Simulation summary

Experimentally, In0.5Ga0.5N (alloy, wurtzite, P63mc) has a band gap of 1.75 eV (film, 295 K, optical absorption).
Task: estimate the LDA result for tetragonal ordered In0.5Ga0.5N (space group P4/mmm).
Answer: theoretical band gap 0.00 eV

Task: estimate the PBEsol result for the (10-10) surface of LuSc2N3 (space group P-3m1) (11.2 Å film).
Answer: theoretical band gap 0.00 eV

Q: What does PBE+D3(BJ) give for CaZnF4 (space group P4/mmm)?
A: The theoretical band gap is 4.34 eV.

Q: What does rev-vdW-DF2 give for a (100) slab of NbWGe2Si2 (film thickness ~12 Å, plane indexed on the ordered lattice, V replacing the outermost Ge atoms)?
A: The theoretical band gap is 0.00 eV.

Q: What does rev-vdW-DF2 give for a sheet of B3P2N (space group Cmcm) (2 layers)?
A: The theoretical band gap is 0.36 eV.

As measured, bulk GeBi2Te4 (R-3m) has a band gap of 0.18 eV.
Task: estimate the LDA result for a 2D sheet of rhombohedral GeBi2Te4 (space group R-3m) (thickness 1 layer).
Answer: theoretical band gap 0.92 eV

Task: estimate the PBEsol result for rhombohedral ordered Hg0.5Cd0.5S0.5Te0.5(11-20) (space group R3m) (film thickness 8.9 Å).
Answer: theoretical band gap 1.27 eV

Experiment gives bulk CdO (Fm-3m) an optical gap of 2.3 eV.
Task: estimate the BLYP result for B1 cadmium(II) oxide(001) (film thickness 11.8 Å).
Answer: theoretical band gap 0.00 eV

Q: What does HSE03 give for rhombohedral Li3SbSe3 (space group R-3)?
A: The theoretical band gap is 2.14 eV.

Task: estimate the HSE06 result for GaBP2 (space group P3m1).
Answer: theoretical band gap 1.00 eV

Task: estimate the PBE result for monoclinic Ga6NP2As3 (space group Cm).
Answer: theoretical band gap 0.00 eV

Task: estimate the HSE06@PBE result for monoclinic ordered In0.5Ga0.25Al0.25N(010) (space group Cm) (film thickness 5.0 Å).
Answer: theoretical band gap 1.59 eV

Task: estimate the LDA result for the (110) surface of Nb2RuPt (space group P4/mmm) (4.0 Å film).
Answer: theoretical band gap 0.00 eV

Q: What does PBE give for chalcopyrite MgSnAs2?
A: The theoretical band gap is 0.39 eV.

Experimentally, Si0.5Ge0.5 (alloy, amorphous) has an optical gap of 1.45 eV (film, hydrogenated a-Si,Ge:H, about 50 at.% Ge, glow discharge, Tauc plot).
Task: estimate the HSE06@PBE result for monoclinic ordered Si0.5Ge0.5 (space group C2/m).
Answer: theoretical band gap 1.11 eV

As measured, GeO2 (P3221) has a band gap of 6.6 eV (hexagonal, quartz type).
Task: estimate the PBEsol result for alpha-quartz germanium oxide.
Answer: theoretical band gap 3.19 eV

Task: estimate the HSE06@PBE result for tetragonal ordered Sn0.5Si0.5C (space group P-4m2).
Answer: theoretical band gap 1.88 eV

Q: What does PBE give for rhombohedral Ta3Nb3CP5 (space group R32)?
A: The theoretical band gap is 0.00 eV.

Q: What does PW91 give for hexagonal YMn6Sn4Ge2 (space group P6/mmm)?
A: The theoretical band gap is 0.00 eV.

Q: What does LDA give for the (101) surface of CuO (space group P42/mmc) (10.2 Å film)?
A: The theoretical band gap is 0.00 eV.

Measurements on bulk SiO2 (quartz, P3121) find a band gap of 9.0 eV (approximate).
Q: What does HSE06@PBE give for a (0001)-oriented surface of low quartz (silicon dioxide) (film thickness 10.9 Å)?
A: The theoretical band gap is 5.68 eV.

In experiments on MgO (Fm-3m), the band gap is 7.7 eV (approximate).
Q: What does PBE0@PBE give for MgO (space group Fm-3m)?
A: The theoretical band gap is 6.90 eV.

When bulk NaF (Fm-3m) is measured, the optical gap is 10.71 eV.
Q: What does HSE06@PBE give for the (001) surface of rock-salt NaF (space group Fm-3m) (9.4 Å film)?
A: The theoretical band gap is 7.66 eV.

Task: estimate the HSE06@PBE result for Al3P2As (space group Imm2).
Answer: theoretical band gap 2.13 eV

Task: estimate the PBEsol result for V6SnSi (space group Pm-3).
Answer: theoretical band gap 0.00 eV

Q: What does HSE06 give for monoclinic AgAlSSe(010) (space group Cc) (film thickness 12.2 Å)?
A: The theoretical band gap is 2.75 eV.

Q: What does vdW-DF-C09 give for orthorhombic ordered TiSi0.5Ge0.5(010) (space group Cmmm) (film thickness 6.5 Å)?
A: The theoretical band gap is 0.00 eV.

Task: estimate the GFN1-xTB (tight binding) result for cubic SiGe4C3 (space group P-43m) (remark: doubtful: the gap is so narrow that the bands may be crossed or inverted).
Answer: theoretical band gap 0.12 eV

Q: What does HSEsol give for antiperovskite Rb3OBr?
A: The theoretical band gap is 1.49 eV.

Q: What does PBEsol give for Ca4SeO3 (space group Pm-3m)?
A: The theoretical band gap is 2.59 eV.

Measurements on bulk SiC (2H, P63mc) find a band gap of 3.33 eV (indirect, exciton gap).
Q: What does WC give for 2H-carborundum(10-10) (space group P63mc) (10.7 Å thick hydrogen-passivated film)?
A: The theoretical band gap is 2.62 eV.

Q: What does LDA give for hexagonal NiFe (space group P-6m2)?
A: The theoretical band gap is 0.00 eV.